Simulation summary

C1 W1 Zr1 [P3m1, no. 156] by PBEsol => density of states within about 0.2 eV of the Fermi level 0.576 states/eV per atom, mean Fermi velocity 2.129 10⁵ m/s, shear modulus (Hill average) 67.83 GPa, Young's modulus (Hill average) 185.3 GPa, elastic constant C11 397.2 GPa, elastic constant C12 157.3 GPa
Pb5SnS3Se3 [Cm] by HSEsol => calculated smallest direct gap 0.402 eV
Au1 Cu1 Na2 O4 [Amm2, no. 38] by SevenNet-0 (machine-learned potential) (remark: without LO-TO splitting) => highest zone-center phonon 586 cm-1
Au2 Sc1 [Fd-3m, no. 227] by PBE => density of states within about 0.2 eV of the Fermi level 1.482 states/eV per atom
O2 Si1 [P6_422, no. 181], -0.8% biaxial strain in the (0001) plane by BKS (force field) => volume 13.7 Å³/atom [measured: unstrained O2 Si1 (P6222): volume 13.23 Å³/atom (diffraction)]
N2 W1 [Fd-3m, no. 227] by r²SCAN (remark: doubtful) => hole mass (harmonic mean over directions) 0.350 m_e
Nb1 S6 W2, sheet, +2% biaxial strain in its plane by MACE-MPA-0 (machine-learned potential) => energy relative to the unstrained cell 10.65 meV/atom, mean in-plane stress, positive in tension 2.679 N/m
C1 Mg3 O1 [Cmme, no. 67], at 16 GPa by PBE => longest distance from O to its first shell of neighbours 2.202 Å, change in volume -14.55 %
HfTiO4 [I-4m2], -2.4% biaxial strain in the (001) plane, other dimensions held by PBEsol => mean distance to the nearest neighbour 1.946 Å, shortest distance from Hf to its first shell of neighbours 1.976 Å, longest distance from Hf to its first shell of neighbours 2.141 Å
C1 Hf3 N2 [C2/m, no. 12], -2% biaxial strain in the (001) plane by r²SCAN => longest distance from Hf to its first shell of neighbours 2.311 Å, strain normal to the (001) plane 0.971 %
Hf1 Si2 Zr1 [Pmmm, no. 47] by revPBE (remark: doubtful) => mean Fermi velocity 3.704 10⁵ m/s
Hf3 Si1 Ta2 [P6_3/mmc, no. 194] by PET-OMat-S (machine-learned potential) => lowest optical phonon at the zone centre (negative if imaginary) -98.93 cm⁻¹